DFT-HSE06 predicts that the (10-11) facet of ZnBi2O6 (No. 162) (9.7 Å thick) has a calculated band gap of 1.53 eV. Measurements on bulk ZnBi2O6 (P42/mnm) find an optical gap of 1.53 eV (diffuse reflectance).

r2SCAN+D3(BJ)-ATM+SOC predicts that the (100) facet of LaRhAgGa2 (No. 129) (4.3 Å thick) has a calculated band gap of 0.00 eV.

HSEsol gives the (010) facet of ordered Cs0.4Li0.6At (No. 12) (9.6 Å thick) a calculated band gap of 3.85 eV.

HISS predicts that the (001) facet of TlFeBr4 (No. 52) (10.1 Å thick) (remark: not the ground state) has a calculated band gap of 3.44 eV.

HSEsol predicts that L-Mg2NF has a calculated band gap of 3.53 eV.

r2SCAN+rVV10+SOC gives the (010) facet of Ti3Ru (No. 63) (13.3 Å thick) a calculated band gap of 0.00 eV.

HISS predicts that the (100) facet of La2YNi2B2N3 (No. 139) (7.3 Å thick) has a calculated band gap of 0.00 eV.

mTASK gives Cd8Te3Se4S (No. 8) a calculated band gap of 1.96 eV.

DFT-r2SCAN gives CuCoS2 (No. 166) a calculated band gap of 0.56 eV.

DFT-HSE06 gives the (110) facet of WPt4 (No. 87) (8.8 Å thick) a calculated band gap of 0.00 eV.

DFT-HSE06 gives the (001) facet of LaPd2Au (No. 51) (20.5 Å thick) a calculated band gap of 0.00 eV.

HISS gives Fe6Ga (No. 166) a calculated band gap of 0.00 eV.

DFT-HSE06 predicts that a (001) thin film of Co2Ni (thickness ≈ 10 Å, indexed as {100} in the underlying cubic cell, Rh substituted for the outermost Co) has a calculated band gap of 0.00 eV.

HISS predicts that AuCu2GaTe4 (No. 38) has a calculated band gap of 0.00 eV.

DFT-HSE06 gives the (010) surface of TiAl5 (C2/m) (17.1 Å film) a calculated band gap of 0.00 eV.

HSE12s predicts that the (100) facet of ScNbO4 (No. 12) (12.3 Å thick) has a calculated band gap of 4.85 eV. As measured, bulk ScNbO4 (monoclinic wolframite-type, P2/c) has a band gap of 4.8 eV (powder, UV-vis diffuse reflectance).